Simulation summary

Q: What does AFQMC give for reedmergnerite (NaSi3BO8) (at the r2SCAN geometry) (remark: in a supercell of 26 atoms, carried to the infinite crystal by the RPA)?
A: The V/N is 11.3 Å³ per atom.
Measurements on it find a volume of 11.33 Å³/atom (diffraction).

Task: estimate the RPBE result for half-Heusler FeNbSb.
Answer: a 5.994 Å
Experimentally, it has a = 5.95 Å (half-Heusler, ceramic).

Task: estimate the BLYP, Reuss's bound, as under hydrostatic pressure result for VInO4-III.
Answer: bulk modulus B 71 GPa
In the lab, it shows a bulk modulus of 69 GPa (CrVO4-type).

Q: What does rev-vdW-DF2 give for B2 NiAl [Pm-3m]?
A: The C33 is 214 GPa, the C44 is 117 GPa and the C66 is 117 GPa.
Experimentally, it has a C44 of 116.8 GPa (single crystal).

Task: estimate the PBEsol, at 300 K with vibrations, on the crystal relaxed again in that result for rock-salt EuSe [Fm-3m].
Answer: V/N 27.0 Å³ per atom
In experiments on it, the volume is 29.66 Å³/atom (diffraction).

Task: estimate the optB88-vdW result for TeCl4 [C2/c].
Answer: V/N 29.4 Å³ per atom
In experiments on TeCl4 (C2/c), the volume is 29.59 Å³/atom (173 K, diffraction).

Q: What does HISS give for marcasite RuP2 (at the r2SCAN geometry)?
A: The calculated energy gap is 1.33 eV.
Measurements on RuP2 (Pnnm) find an optical gap of 1.0 eV (298 K, approximate, sintered sample, diffuse reflectance).

Q: What does vdW-DF3-opt2 give for Ce2O3 [P-3m1]?
A: The V/N is 15.1 Å³ per atom.
In the lab, Ce2O3 (P321) shows a volume of 15.80 Å³/atom (diffraction).

Task: estimate the revPBE result for ScGdS3 [Pnma].
Answer: a 7.097 Å, cell length b 9.650 Å and unit-cell edge length c 6.495 Å
Measurements on ScGdS3 (Pnma) find a = 7.036, b = 9.457, c = 6.383 Å (diffraction, on the paper's own axes).

Task: estimate the PBE0 result for tellurantimony (Sb2Te3).
Answer: formation energy from the elements -0.12 eV/atom
In the lab, it shows a formation enthalpy of -56.5 kJ/mol (rhombohedral, 298 K).

Q: What does RPBE give for VCu2RbS4 [Ama2]?
A: The a is 7.752 Å, the cell length b is 19.430 Å and the unit-cell edge length c is 5.517 Å.
In the lab, it shows a = 7.382, b = 18.187, c = 5.413 Å (293 K, diffraction, on the paper's own axes).

Q: What does HSE give for K4GeP4S12 [C2/c]?
A: The formation energy from the elements is -0.74 eV/atom.

Q: What does rev-vdW-DF2 give for Nb4GaS8 [F-43m]?
A: The a is 9.993 Å.
Measurements on it find a = 10.02 Å (X-ray diffraction).

Task: estimate the revTPSS result for IrBaO3 [Pm-3m].
Answer: V/N 13.0 Å³ per atom
Experiment gives IrBaO3 (Pm-3m) a volume of 13.79 Å³/atom (diffraction).

Task: estimate the B3LYP result for B4 ZnO.
Answer: C33 220 GPa, C44 44.7 GPa and C66 48.9 GPa
Experimentally, it has a C33 of 210.9 GPa (single crystal, 300 K), a C44 of 42.47 GPa (single crystal, 300 K) and a C66 of 44.3 GPa (hexagonal, class 6mm).

Q: What does QSGW give for Nb3KO8 [Cmcm] (at the r2SCAN geometry)?
A: The calculated energy gap is 5.74 eV.
In the lab, it shows a band gap of 3.7 eV (powder).

Task: estimate the r²SCANh result for BiTeCl [P63mc] (cell and ions relaxed in r2SCAN+rVV10).
Answer: calculated energy gap 1.95 eV
When BiTeCl (P63mc) is measured, the band gap is 0.77 eV (an absorption edge that doping may raise slightly, at 5 K, by infrared transmission, on thin flakes).

Task: estimate the r²SCAN+D3 result for MgB4 [Pnma].
Answer: V/N 8.8 Å³ per atom
When MgB4 (Pnma) is measured, the volume is 9.04 Å³/atom (diffraction).

Q: What does PBE+D3 give for spinel Sc2ZnS4?
A: The V/N is 20.2 Å³ per atom.

Task: estimate the B3LYP result for NiPS3 [C2/m] (remark: it relaxed far from the starting structure).
Answer: V/N 34.4 Å³ per atom

Task: estimate the rVV10 result for trigonal SbI3.
Answer: calculated smallest direct band-gap energy Eg,dir 1.85 eV
Experimentally, SbI3 (R-3) has a band gap of 2.2 eV.

Q: What does optB88-vdW give for rhombohedral AlLaO3 [R-3c]?
A: The V/N is 11.1 Å³ per atom.
In the lab, it shows a volume of 10.85 Å³/atom (diffraction).

Q: What does LAK give for alpha-SnSe [Pnma]?
A: The formation energy from the elements is -0.42 eV/atom.
Experiment gives it a formation enthalpy of -91 kJ/mol (298 K, thermochemical tables).

Q: What does r²SCAN0 give for rock-salt PbSe?
A: The electronic dielectric constant is 14.5.
As measured, it has an electronic permittivity of 25.